DFT results

| Crystal | Symmetry | Case | measured | Theory | Remark | Result |
|---|---|---|---|---|---|---|
| In4PAsSb2 | Amm2 | P = 1 GPa | - | PBEsol | - | GH 22.92 GPa; E_Hill 60.37 GPa; VRH Poisson's ratio 0.317; longitudinal wave speed cL in a polycrystal 3.909 km s⁻¹; shear sound speed (polycrystalline) 2.024 km s⁻¹; θD^el 217.1 K |
| Ca2OF2 | P-3m1 | - | - | r2SCAN | - | GH 44.75 GPa; E_Hill 115.9 GPa; c11 160.6 GPa; c12 80.91 GPa; c13 65.80 GPa |
| IrAl2BiO8 | Cmmm | - | - | SevenNet-l3i5 (machine-learned potential) | - | GH 88.67 GPa; E_Hill 228.4 GPa; VRH Poisson's ratio 0.288; longitudinal wave speed cL in a polycrystal 6.352 km s⁻¹; shear sound speed (polycrystalline) 3.465 km s⁻¹; θD^el 518.5 K |
| Ti4PbC2Se | P-6m2 | - | - | PET-MAD-S 1.6 (machine-learned potential) | - | GH 88.09 GPa; E_Hill 214.1 GPa; c11 249.0 GPa; c12 72.73 GPa; c13 61.23 GPa; c33 239.7 GPa |
| Co5Pd2 | C2/m | - | - | SevenNet-0 (machine-learned potential) | - | GH 36.59 GPa; E_Hill 102.2 GPa; VRH Poisson's ratio 0.396; longitudinal wave speed cL in a polycrystal 4.678 km s⁻¹; shear sound speed (polycrystalline) 1.942 km s⁻¹; θD^el 282.6 K |
| La3In3ZrTe8 | R-3m | - | - | r2SCAN | - | GH 17.51 GPa; E_Hill 42.32 GPa; c11 50.73 GPa; c12 12.20 GPa; c13 14.04 GPa; c33 37.61 GPa |
| Sc8AsP5Se2 | Immm | - | - | SevenNet-l3i5 (machine-learned potential) | - | GH 43.54 GPa; E_Hill 113.2 GPa; VRH Poisson's ratio 0.301; longitudinal wave speed cL in a polycrystal 6.186 km s⁻¹; shear sound speed (polycrystalline) 3.303 km s⁻¹; θD^el 408.6 K |
| TaNb4MoC3 | Cm | - | - | SevenNet-0 (machine-learned potential) | - | GH 64.18 GPa; E_Hill 175.9 GPa; VRH Poisson's ratio 0.371; longitudinal wave speed cL in a polycrystal 5.896 km s⁻¹; shear sound speed (polycrystalline) 2.673 km s⁻¹; θD^el 371.7 K |
| MoFeGa | I4mm | - | - | PET-OMat-S (machine-learned potential) | - | GH 90.71 GPa; E_Hill 233.4 GPa; c11 287.7 GPa; c12 116.3 GPa; c13 146.9 GPa; c33 245.0 GPa |
| Al4GeO4 | Cmc21 | - | - | SevenNet-l3i5 (machine-learned potential) | - | GH 21.86 GPa; E_Hill 60.60 GPa; VRH Poisson's ratio 0.386; longitudinal wave speed cL in a polycrystal 6.480 km s⁻¹; shear sound speed (polycrystalline) 2.792 km s⁻¹; θD^el 372.0 K |
| MgScPt4Ga2 | Amm2 | - | - | PET-OMAD-S (machine-learned potential) | - | GH 42.21 GPa; E_Hill 114.7 GPa; VRH Poisson's ratio 0.358; longitudinal wave speed cL in a polycrystal 3.850 km s⁻¹; shear sound speed (polycrystalline) 1.810 km s⁻¹; θD^el 241.0 K |
| Co2Ag3Al3 | P4/mmm | - | - | PET-OMat-S (machine-learned potential) | - | GH 36.36 GPa; E_Hill 98.58 GPa; VRH Poisson's ratio 0.356; longitudinal wave speed cL in a polycrystal 4.676 km s⁻¹; shear sound speed (polycrystalline) 2.213 km s⁻¹; θD^el 303.3 K |
| Mg2Zn3S2Se3 | Imm2 | - | - | r2SCAN | - | GH 25.17 GPa; E_Hill 66.61 GPa; VRH Poisson's ratio 0.323; longitudinal wave speed cL in a polycrystal 4.914 km s⁻¹; shear sound speed (polycrystalline) 2.512 km s⁻¹ |
| Hf4Ta4MnFe7 | P-43m | - | - | SevenNet-l3i5 (machine-learned potential) | - | GH 30.00 GPa; E_Hill 85.61 GPa; c11 265.7 GPa; c12 160.0 GPa; c44 20.14 GPa; VRH Poisson's ratio 0.427 |
| ScSiSe3 | R-3 | - | - | PET-MAD-S 1.6+D3(BJ) (machine-learned potential) | - | GH 20.76 GPa; E_Hill 51.32 GPa; c11 106.5 GPa; c12 23.31 GPa; c13 10.56 GPa; c33 34.95 GPa |
| Li3BiO4 | I-42m | - | - | PBEsol | - | GH 24.36 GPa; E_Hill 64.33 GPa; c11 71.86 GPa; c12 55.45 GPa; c13 52.25 GPa |
| Ca2MgPd4Al3 | P-4m2 | - | - | MACE-MPA-0 (machine-learned potential) | - | GH 19.86 GPa; E_Hill 54.44 GPa; c11 96.99 GPa; c12 43.05 GPa; c13 65.59 GPa; c33 92.08 GPa |
| Ta6C3N | R3 | - | - | PET-MAD-S 1.6 (machine-learned potential) | - | GH 103.8 GPa; E_Hill 271.4 GPa; c11 354.9 GPa; c12 154.7 GPa; c13 183.2 GPa; c33 363.1 GPa |
| Pb2Sn2SeS3 | Cmmm | - | - | PBEsol | - | GH 31.81 GPa; E_Hill 80.91 GPa; VRH Poisson's ratio 0.272; longitudinal wave speed cL in a polycrystal 3.874 km s⁻¹; shear sound speed (polycrystalline) 2.168 km s⁻¹; θD^el 244.5 K |
| CsNa2As | Pmmn | - | - | MACE-MPA-0 (machine-learned potential) | - | GH 6.90 GPa; E_Hill 17.72 GPa; VRH Poisson's ratio 0.284; longitudinal wave speed cL in a polycrystal 2.717 km s⁻¹; shear sound speed (polycrystalline) 1.491 km s⁻¹; θD^el 152.8 K |
| Li3NbO8 | I-42m | - | - | PBEsol | - | GH 28.90 GPa; E_Hill 73.55 GPa; c11 146.6 GPa; c12 32.72 GPa; c13 23.29 GPa |
| Li2MnGeSe4 | I-42m | - | - | r2SCAN | - | GH 15.94 GPa; E_Hill 42.01 GPa; c11 56.25 GPa; c12 38.51 GPa; c13 28.54 GPa; c33 47.66 GPa |
| Fe3Cu4 | R3 | - | - | MACE-MPA-0 (machine-learned potential) | - | GH 47.33 GPa; E_Hill 127.1 GPa; c11 227.5 GPa; c12 101.0 GPa; c13 78.43 GPa; c33 241.7 GPa |
| ordered Ba0.25Ca0.75Se | Imma | - | - | PET-OMAD-S (machine-learned potential) | - | GH 27.87 GPa; E_Hill 69.66 GPa; highest zone-center phonon frequency of the computed cell 213.9 cm-1; total-energy difference E − E(ordered P4/mmm) -4.929 meV atom⁻¹; VRH Poisson's ratio 0.250; longitudinal wave speed cL in a polycrystal 4.445 km s⁻¹ |
| Sr2MnWO6 | P21/c | - | ordered moment = 4.54 μB (for Mn, 2.4 K, neutron powder diffraction) | PBEsol | not the ground state | GH 53.13 GPa; E_Hill 138.7 GPa; largest on-site spin moment 4.103 Bohr magnetons; VRH Poisson's ratio 0.305; longitudinal wave speed cL in a polycrystal 5.311 km s⁻¹; shear sound speed (polycrystalline) 2.811 km s⁻¹ |
| Hf8Zn | I4/mmm | - | - | PET-OMat-S (machine-learned potential) | - | GH 40.86 GPa; E_Hill 107.0 GPa; c11 156.3 GPa; c12 57.03 GPa; c13 75.91 GPa; c33 117.2 GPa |
| SrLaAsSe | C2 | - | - | PET-MAD-S 1.6+D3(BJ) (machine-learned potential) | - | GH 35.48 GPa; E_Hill 86.72 GPa; highest zone-center phonon frequency of the computed cell 171.8 cm-1; total-energy difference E − E(ordered R3m) 10.05 meV atom⁻¹; VRH Poisson's ratio 0.222; longitudinal wave speed cL in a polycrystal 4.327 km s⁻¹ |
| Mn3Si2 | R-3m | - | - | SevenNet-l3i5 (machine-learned potential) | - | GH 33.43 GPa; E_Hill 94.23 GPa; c11 216.0 GPa; c12 181.0 GPa; c13 119.5 GPa; c33 289.5 GPa |
| Co4Pd3Cu | Immm | - | - | EAM (force field) | - | GH 54.72 GPa; E_Hill 148.3 GPa; VRH Poisson's ratio 0.355; longitudinal wave speed cL in a polycrystal 4.922 km s⁻¹; shear sound speed (polycrystalline) 2.334 km s⁻¹; θD^el 334.4 K |
| AgAlTiTe4 | I-4 | - | - | MACE-MPA-0 (machine-learned potential) | - | GH 7.04 GPa; E_Hill 18.40 GPa; c11 18.67 GPa; c12 10.07 GPa; c13 16.94 GPa; c33 35.30 GPa |
| RuRhCo4 | C2/m | - | - | SevenNet-l3i5 (machine-learned potential) | - | GH 78.94 GPa; E_Hill 209.2 GPa; VRH Poisson's ratio 0.325; longitudinal wave speed cL in a polycrystal 5.661 km s⁻¹; shear sound speed (polycrystalline) 2.884 km s⁻¹; θD^el 411.1 K |
| TiCoPtAl | Pmma | - | - | SevenNet-0 (machine-learned potential) | - | GH 50.20 GPa; E_Hill 137.1 GPa; VRH Poisson's ratio 0.365; longitudinal wave speed cL in a polycrystal 4.938 km s⁻¹; shear sound speed (polycrystalline) 2.275 km s⁻¹; θD^el 316.0 K |